Computed values

With r2SCAN, we obtain for Ba4SrHf5O15 (R-3m, no. 166) a bulk modulus of 172 GPa. With r²SCAN+U, we obtain for Ca2NiWO6 (P21/c, no. 14) a mean linear thermal expansion at 300 K in the full quasi-harmonic approximation by r2SCAN+U of 9.6 10⁻⁶/K and a share of the positive part of the expansion at 300 K that modes with a negative Grüneisen parameter cancel, by r2SCAN+U of 0.00 %. With HSE06, we obtain for Sn2Sb2Se5 (P-3m1, no. 164) a calculated band gap of 0.50 eV. Calculations on a (3 1 -1)-oriented surface of CF4 phase II with r²SCAN+rVV10 yield a surface energy of 0.10 J/m2. With r2SCAN, we obtain for MgCu4Sn (F-43m) a density of 7.73 g/cm³, an energy above competing phases of -23 meV/atom, a cohesive energy of 3.54 eV/atom and a states at Fermi level of 0.14 per eV per atom. Calculations on Ag2SnTe2Se (Cmc21, no. 36) with r2SCAN yield a density of 5.85 g/cm³, an energy above competing phases of 21 meV/atom and a cohesive energy of 2.86 eV/atom. Calculations on Ag3SiS4 (Pmn21, no. 31) with r2SCAN yield a formation energy of -0.36 eV/atom. With r²SCAN, harmonic, we obtain for AcAgOS (P4/nmm, no. 129) (element: Ag) a root-mean-square displacement of Ag along one axis at 298 K by r2SCAN of 0.150 Å. With r²SCAN, without spin-orbit coupling, averaged at 300 K, over all directions, we obtain for Ba2ZnTeO6 (C2/m, no. 12) a mean hole mass of 2.41 mₑ. Calculations on MgCd7Se8 (F-43m, no. 216) with a fit to the RPA's screening (on r²SCAN's bands) yield an inverse range of the screening of 1.17 Å⁻¹. With r2SCAN, we obtain for LaCu3S3 (R-3, no. 148) a calculated band gap of 1.41 eV. Calculations on HgGa4As4S (Cm, no. 8) with HSE06 yield a volume of 23.5 Å³/atom. With HSE06, we obtain for Ba5Bi2O2 (Cc) a calculated least direct gap of 1.46 eV. With r2SCAN, we obtain for CdSiAsP (I212121) a lattice thermal conductivity in its best direction at 300 K by the Boltzmann equation in r2SCAN of 9.18 W/(m K), a mean lattice thermal conductivity with one isotope of each element at 300 K by the Boltzmann equation in r2SCAN of 8.94 W/(m K), a share of the heat-carrying phonons' scattering that is by four-phonon collisions at 300 K by the Boltzmann equation in r2SCAN of 11.0 %, a free path beyond which half of the heat is carried at 300 K by the Boltzmann equation in r2SCAN of 304.4 nm, a lattice thermal conductivity along a at 300 K by the Boltzmann equation in r2SCAN of 9.18 W/(m K) and a lattice thermal conductivity along b at 300 K by the Boltzmann equation in r2SCAN of 8.82 W/(m K). Calculations on defect chalcopyrite CdGa2S4 (I-4, no. 82) with HSE06 yield a formation energy of -0.82 eV/atom. Calculations on CdZnSe2 (Pna21, no. 33) with r²SCAN+rVV10 yield a calculated least direct gap of 1.42 eV. Experiment gives CdZnSe2 (alloy, F-43m) a band gap of 2.1 eV (experimental value quoted from Adachi's 2009 compilation).